Computed values

Experiment gives unstrained InSb (F-43m) a band gap of 0.16 eV. According to HSE06, zincblende indium antimonide (F-43m) (under biaxial strain of +3% in the (001) plane, other dimensions fixed) has a calculated band gap of 0.0 eV.